formula, space group, case, expt., theory, remark, result
monoclinic ordered Sc₀.₇₅Al₀.₂₅N, "C2/m, monoclinic", "(001) biaxial strain, ε = +1.5%", -, HSE06, -, computed bandgap 1.3 eV
CoCu2In2, P3m1, at 4 GPa, -, HSE06, -, computed bandgap 0.0 eV
tetragonal S2 Se1 Zn3, "I4̄m2, tetragonal", -, -, PBEsol, -, atomic volume 20 Å^3/atom
LaH2I, R-3m, +4.5% shear strain between [11-20] and [1-100], -, rVV10, -, lowest zone-center optical phonon frequency (negative if imaginary) 35.53 cm^-1
tetragonal Cd1 Hg2 Te4 Zn1, "P4̄m2, tetragonal", "+2% (110) biaxial strain, out-of-plane dimension fixed", -, Stillinger-Weber (force field), -, lowest zone-center optical phonon frequency (negative if imaginary) 37.81 cm^-1
trigonal O2 Te1 Y2, "P3̄m1, trigonal", -, -, PBEsol, -, hole effective mass mh* harmonically averaged over directions 0.350 m0; Voigt–Reuss–Hill shear modulus 61.46 GPa; Young's modulus (Voigt–Reuss–Hill average) 154.6 GPa; elastic constant C11 175.7 GPa; elastic constant C12 71.64 GPa
tetragonal Mg1 Rh2 Ta1, "P4/mmm, tetragonal", -, -, LDA, -, ΔEf -0.6 eV/atom
orthorhombic Bi1 Mo1 N3, "Cmcm, orthorhombic", "(001) biaxial strain, ε = -3%", -, WC, -, lowest zone-center optical phonon frequency (negative if imaginary) 67.90 cm^-1
triclinic As3 Hg1 Mg1 P1 Sn2, "P1, triclinic", "(001) biaxial strain, ε = +0.75%", -, PBEsol, -, lowest zone-center optical phonon frequency (negative if imaginary) 37.21 cm^-1
LaNiGa, P-6m2, -, -, MACE-MPA-0 (machine-learned potential), -, ΔEf -0.5 eV/atom
LaAgAlSi2, I4mm, -, -, PBEsol, -, product of resistivity and electron mean free path along the c direction 42.18 10⁻¹⁶ Ω m²
hexagonal Co1 Mg2 Sn1, "P6₃/mmc, hexagonal", +1% [112̄0] uniaxial strain, -, SevenNet-0 (machine-learned potential), without LO-TO splitting, highest-frequency Γ mode without LO–TO splitting 288 cm^-1
rock-salt NaBr, -, -, "NaBr (Fm-3m): highest zone-centre phonon 135 cm⁻¹ (film, far-infrared transmission)", PBEsol, without LO-TO splitting, highest-frequency Γ mode without LO–TO splitting 137 cm^-1
BaIn2O4, I41/amd, -, -, r²SCAN+D3(BJ)-ATM, without LO-TO splitting, highest-frequency Γ mode without LO–TO splitting 602 cm^-1
hexagonal Ba1 Pd1 Sn1, "P6₃/mmc, hexagonal", in the unit cell of BaCuSn, -, PBEsol, -, mean nearest-neighbour distance 2.920 Å; average nearest-neighbor distance at the 3-coordinate Pd site 2.580 Å
rhombohedral In1 S6 Y3, "R3, rhombohedral", -, -, MS1, -, electron effective mass 0.94 m0